Calculated properties

formula  space group  system  method  remark  result  lab value
tetragonal intermetallic ZrTaGa4Al6  #121  -  optB88-vdW  -  volume 18.0 Å³ per atom  -
monoclinic BaPbHfZrO6  #8  -  MACE-MPA-0+D3(BJ) (machine-learned potential)  -  transverse speed of sound in a polycrystal 2.149 km/s; elastic Debye temperature 295.7 K  -
Y3Co2Ga  P4/mmm  on the lattice of Sc3Co2Ga  HSE06 hybrid DFT  -  density of states within about 0.2 eV of the Fermi level 0.367 states/eV per atom  -
BeCd3SeTe3  Pmm2  -  DFT (PBEsol)  -  electron effective mass 0.09 electron masses  -
orthorhombic intermetallic SrAlZn2Ga  #44  -  PET-OMAD-S (machine-learned potential)  -  formation energy -0.33 eV per atom  -
triclinic CaTlSbBr3Cl3  #1  -  DFT (PBEsol)  -  volume 33.6 Å³ per atom  -
ZrCu3  P63/mmc  -  optB86b-vdW  -  volume 14.5 Å³ per atom  -
gray tin (Sn)  -  +2% (111) biaxial strain  r2SCAN meta-GGA  -  volume 36.4 Å³ per atom  unstrained Sn (Fd-3m): volume = 34.19 Å³/atom (diffraction)
rhombohedral VN2S6  #146  +0.75% (0001) biaxial strain  r2SCAN+D3(BJ)  -  lattice constant a 5.560 Å; lattice constant c 17.59 Å; density 2.871 g/cm³; mean distance to the nearest neighbour 1.768 Å; shortest distance from V to its first shell of neighbours 2.312 Å; longest distance from V to its first shell of neighbours 2.319 Å  -
tetragonal intermetallic HfTiMoCu  #99  -  DFT-LDA  -  volume 15.4 Å³ per atom  -
monoclinic MgPbCdSnTe4  #10  -  HSE06 hybrid DFT  -  formation energy -0.50 eV per atom  -
VSbO5  P4/nmm  -  rVV10  doubtful: it relaxed to a cell whose proportions differ from the given one's by over 8%  bulk modulus 72 GPa  -
monoclinic RbAgAsCl6  #5  in the unit cell of KAgAsCl6  HSE06 hybrid DFT  doubtful: the average over energy may be far from the value at the Fermi level itself, and can even change the other way  density of states within about 0.2 eV of the Fermi level 0.512 states/eV per atom  -
cubic intermetallic AlPt  #221  in the unit cell of ScPt  DFT (PBEsol)  -  bulk modulus 69 GPa  -
hexagonal-diamond Ge  #194  uniaxial strain ε = +1% along [1-100]  rSCAN  -  energy relative to the unstrained cell 0.825 meV/atom; uniaxial stress, positive in tension 1.121 GPa  -
tetragonal intermetallic Ba2Ag  #140  in the unit cell of Ca2Ag  DFT (PBEsol)  -  resistivity times mean free path, ρλ (along c) 17.11 10⁻¹⁶ Ω m²  -